Computed values

At the HSE06 level, LiNbO3-type MgTiO3 (R3c) shows a calculated band gap of 5.18 eV. In the lab, MgTiO3 (geikielite, R-3) shows a band gap of 3.7 eV. According to RPA, on RPBE's structures, the (111) LaRh₃ surface (Pm3̄m) (sites: 2) has an adsorption energy of CO in the RPA of -1.99 eV. At the r2SCAN level, Heusler ScAg₂In shows a volume of 19.1 Å³/atom. As measured, it has a volume of 18.97 Å³/atom (diffraction). At the r2SCAN level, a C interstitial (Cᵢ) in Ba₂ZnGa (P2₁/m) shows a binding energy of one added C atom of -1.46 eV, a volume that one added C atom takes up of 9.3 Å³ and a change of the cell's net moment with one C atom added of 0.04 μB. According to r2SCAN, ZrAu₂ (I4/mmm) (remark: the magnetic order is undecided) has a magnetic moment of 0.00 μB/atom. According to r²SCAN+rVV10, Ba₃SbP (P2₁/c) has a shear modulus of 13 GPa and a Young's modulus of 35 GPa. According to a learned potential, on slabs that it relaxed and DFT didn't, Cs2V5O13 (I4mm) has a mean surface energy of the equilibrium shape, from slabs that a learned potential relaxed and DFT didn't of 0.50 J/m², a share of the equilibrium shape on its main form of face, from slabs that a learned potential relaxed and DFT didn't of 35 %, a flatness of the equilibrium shape, from slabs that a learned potential relaxed and DFT didn't of 1.17, an elongation of the equilibrium shape, from slabs that a learned potential relaxed and DFT didn't of 1 and a sphericity of the equilibrium shape, from slabs that a learned potential relaxed and DFT didn't of 0.93. According to r2SCAN, K2C2 (I41/acd) has a volume of 26.3 Å³/atom. In experiments on it, the volume is 26.00 Å³/atom (diffraction). According to HSE06+D3, bismuth dioxide (C2/c) has a magnetic moment of 0.00 μB/atom. According to the study of a defect (r²SCAN+rVV10, against HSE06's band edges), a Ge interstitial (Geᵢ) in Cd₂Sn₂Sb₃As (C2) has a defect's formation energy in mid-gap, under the growth that favours it of 1.62 eV and an interstitial's formation energy in mid-gap, from its element of 1.62 eV. According to a search for surface states (r²SCAN+rVV10), InGaSe₃ (P6₁) (remark: may differ on a face or cut of like energy) has a calculated reach of empty surface states into the gap of 0.00 eV, a calculated reach of filled surface states into the gap of 0.17 eV and a calculated part of the gap that surface states fill of 0.17 eV. According to r2SCAN, Y5HfN6 (C2/m) has a formation energy of -1.99 eV/atom. At the r2SCAN level, the (113) Hf₃CuGa₃ surface (Cmcm) shows a surface energy of 1.73 J/m2. According to r2SCAN, KCu2NbSe4 (Ama2) has a density of 4.56 g/cm³, an energy above competing phases of -2 meV/atom and a cohesive energy of 4.02 eV/atom. According to r²SCAN+rVV10, CsK₂PdF₅ (P4/mbm) has a density of 4.25 g/cm³, an energy above competing phases of -15 meV/atom and a cohesive energy of 3.82 eV/atom. According to r2SCAN, Nb₂Ga₃Al₃ (P4̄m2) has a magnetic moment of 0.00 μB/atom. At the r2SCAN level, the (001) Mn₂FePb₃ surface (Cmmm) shows a work function of 4.26 eV. At the r2SCAN level, the (102) surface of BiInO4 (P2/c) shows a surface energy of 1.02 J/m2. According to r2SCAN, LiDyO₂ (Pnma) has a density of 6.76 g/cm³ and an energy above competing phases of -11 meV/atom. According to r2SCAN, FePb₂ (I4/mcm) has a density of 11.33 g/cm³, an energy above competing phases of 288 meV/atom, a cohesive energy of 3.14 eV/atom and a states at Fermi level of 0.56 per eV per atom. According to r2SCAN, CaRhZn₂ (Cmcm) has a volume of 18.8 Å³/atom. At the r2SCAN level, the (21̄1̄1) Ba₃MgSi₂O₈ surface (P3̄) (remark: may be polar) shows a surface energy of 0.99 J/m2. At the r²SCAN+U level, the (101̄0) chromium metaphosphate surface (P6̄c2) (remark: may be polar) shows a surface energy of 1.21 J/m2. According to learned potential, on a structure that it relaxed and DFT didn't, the (001) ScMoO₂ surface (P2/c) (slab: large) has an adsorption energy of N by a learned potential, on a structure that it relaxed and DFT didn't of -1.63 eV, an adsorption energy of O by a learned potential, on a structure that it relaxed and DFT didn't of -1.80 eV and an adsorption energy of N less that of O by a learned potential, on a structure that it relaxed and DFT didn't of 0.17 eV.